| crystal | symmetry | system | functional | cell volume per atom [Å3/atom] | measured |
|---|---|---|---|---|---|
| MgLaGa2 | No. 123 | - | optPBE-vdW | 24 | - |
| BaMgO2 | No. 129 | - | AM05 | 15 | - |
| IrRh5Ni3 | P31m | - | HSE06 | 13 | - |
| V4CrFe3 | No. 5 | - | HSE06 | 12 | - |
| PdFe8 | No. 139 | - | r2SCAN+rVV10 | 12 | - |
| MgZrIrCo | No. 216 | under biaxial strain of -1.5% in the (110) plane | PBEsol | 15 | - |
| ZrTi2AgN | P4/mmm | - | HSE06 | 15 | - |
| BS | No. 42 | - | r2SCAN+D3(BJ) | 14 | - |
| PdGeS4 | No. 2 | - | LDA | 18 | - |
| cubic BAs | No. 216 | +0.8% axial strain in the [110] direction | GFN1-xTB (tight binding) | 13 | unstrained BAs (F-43m): volume 13.63 Å³/atom (diffraction) |
| RbLi2InBr5Cl | P1 | at 4 GPa | r2SCAN | 27 | - |
| TlCl2Br | No. 8 | pressurized to 1.5 GPa | r2SCAN+D3(BJ) | 27 | - |
| RbBaSb | No. 194 | - | optB88-vdW | 40 | - |
| Sc4InAl2N7 | No. 160 | - | PET-MAD-S 1.6 (machine-learned potential) | 11 | - |
| Y4CuIr3 | No. 229 | - | PET-OMAD-S (machine-learned potential) | 19 | - |
| GaPO4 | No. 216 | - | MACE-MPA-0 (machine-learned potential) | 19 | GaPO4 (P3121): volume 12.60 Å³/atom (173 K, diffraction) |
| Ru7Rh2 | No. 162 | - | PBEsol | 13 | - |
| Ti5HfCN5 | P3m1 | - | r2SCAN+D3(BJ)-ATM | 10 | - |
| Cu3HgAl8 | Pm-3m | - | PBEsol | 17 | - |
| Th2N2Se | No. 164 | - | PBEsol+SOC | 20 | - |
| AgPt7Ge2 | Cm | - | r2SCAN+rVV10 | 16 | - |
| KClF2 | No. 12 | - | r2SCAN | 21 | - |
| ZnPdCu2 | No. 123 | - | r2SCAN | 13 | - |
| AlBNSb | No. 25 | - | LDA | 14 | - |
| MgBeGeSiAs4 | No. 82 | - | SevenNet-0 (machine-learned potential) | 22 | - |
| BaAg2GaSn | No. 44 | - | PBEsol | 24 | - |
| ordered GaP0.5As0.5 | No. 156 | - | r2SCAN | 21 | - |
| delta-AuSn | No. 194 | - | vdW-DF2 | 28 | volume 22.35 Å³/atom (diffraction) |
| Ba2CoAgN | No. 123 | - | HSE06 | 24 | - |
| PbZn3Te4 | No. 215 | - | SCAN | 32 | - |
| C15 LaRh2 | No. 227 | - | r2SCAN | 19 | volume 18.49 Å³/atom (diffraction) |
| Mg2Au3Zn3 | No. 38 | - | r2SCAN | 17 | - |